Within DFT-PBEsol, monoclinic Ag4PdCuSn2 (space group Pm) is found to have an a-axis lattice constant of 4.995 Å, a unit-cell edge length b of 4.632 Å and a length of lattice vector c of 5.872 Å.
orthorhombic TiNbGe4 (space group F222) was studied in DFT-PBEsol, where its a-axis lattice constant equals 4.987 Å, its unit-cell edge length b equals 8.574 Å, its length of lattice vector c equals 8.808 Å, its crystal density equals 7.607 g/cc, its mean nearest-neighbor separation equals 2.622 Å and its separation of the closest pair of atoms equals 2.615 Å.
rhombohedral ScAlO3 (scandium aluminate) (space group R3c) was studied in DFT-PBEsol, where its a-axis lattice constant equals 5.066 Å and its length of lattice vector c equals 13.16 Å.
trigonal Sn3SeTe2 (space group P-3m1) was studied in DFT-PBEsol, where its a-axis lattice constant equals 4.361 Å and its length of lattice vector c equals 10.68 Å.
Within DFT-PBE, a freestanding sheet of HfS2 (hafnium disulfide) is found to have an a-axis lattice constant of 3.542 Å, a mean nearest-neighbor separation of 2.578 Å, a thickness between the outermost atoms of 3.138 Å and an average distance from Hf to its 6 nearest neighbors of 2.578 Å.
A substitutional oxygen impurity at the carbon site in WC-type tantalum carbide (space group P-6m2) (1 in 18) was studied in DFT-PBE, where its a-axis lattice constant equals 3.048 Å, its length of lattice vector c equals 2.886 Å, its average distance from the dopant site to its 6 nearest neighbors equals 2.331 Å and its relative change in mean atomic volume equals -0.171 %.
rhombohedral Ti2N (dititanium nitride) (space group R-3m) was studied in DFT-PBEsol, where its a-axis lattice constant equals 2.992 Å, its length of lattice vector c equals 14.16 Å, its crystal density equals 4.981 g/cc, its mean nearest-neighbor separation equals 2.057 Å and its separation of the closest pair of atoms equals 2.057 Å. In the lab, Ti2N (P42/mnm) shows a density of 4.91 g/cm³ (X-ray density).
Within rev-vdW-DF2, α-tin monosulfide is found to have an a-axis lattice constant of 11.38 Å, a unit-cell edge length b of 4.032 Å, a length of lattice vector c of 4.289 Å, a crystal density of 5.088 g/cc, a mean nearest-neighbor separation of 2.643 Å and an average distance from S to its 3 nearest neighbors of 2.684 Å. Measurements on it find a = 11.19, b = 3.98, c = 4.33 Å (295 K, synchrotron powder XRD, on the paper's own axes) and a density of 5.197 g/cm³ (herzenbergite, calculated from cell, X-ray).
rhombohedral ordered Ge0.25Si0.75 (space group R3m) was studied in DFT-PBE, where its a-axis lattice constant equals 3.911 Å and its length of lattice vector c equals 19.16 Å.
Within DFT (LDA), MoP (space group P63/mmc) is found to have an a-axis lattice constant of 3.179 Å, a length of lattice vector c of 6.360 Å, a crystal density of 7.572 g/cc, a mean nearest-neighbor separation of 2.428 Å and a separation of the closest pair of atoms of 2.428 Å. As measured, MoP (P-6m2) has a density of 7.34 g/cm³.
Within DFT (LDA), trigonal ordered Ga0.5Al0.5N (space group P3m1) is found to have an a-axis lattice constant of 3.124 Å, a length of lattice vector c of 5.061 Å, a crystal density of 4.842 g/cc, a mean nearest-neighbor separation of 1.896 Å and a separation of the closest pair of atoms of 1.887 Å.
Within DFT-r2SCAN, trigonal SnGe2SeTe2 (space group P3m1) is found to have an a-axis lattice constant of 4.195 Å and a length of lattice vector c of 10.99 Å.
orthorhombic HfSnO4 (space group Cmmm) was studied in DFT-PBEsol, where its a-axis lattice constant equals 6.787 Å, its unit-cell edge length b equals 6.836 Å and its length of lattice vector c equals 3.200 Å.
Within DFT-PBEsol, face-centered cubic lanthanum is found to have an a-axis lattice constant of 5.127 Å, a crystal density of 6.846 g/cc, a mean nearest-neighbor separation of 3.625 Å and an average distance from La to its 12 nearest neighbors of 3.625 Å. Experimentally, it has a = 5.296 Å (β fcc, phase stable above 330 C) and a density of 6.17 g/cm³ (β (cubic)).
orthorhombic ordered In0.25Ga0.75As (space group Amm2) was studied in DFT-r2SCAN, where its a-axis lattice constant equals 4.082 Å, its unit-cell edge length b equals 8.185 Å and its length of lattice vector c equals 11.57 Å.
A substitutional zinc impurity at the copper site in tetragonal RbCuHfN2 (space group P-4m2) (1 in 6) was studied in DFT-PBE, where its a-axis lattice constant equals 3.803 Å, its length of lattice vector c equals 6.666 Å, its average distance from the dopant site to its 4 nearest neighbors equals 2.099 Å and its relative change in mean atomic volume equals 2.351 %.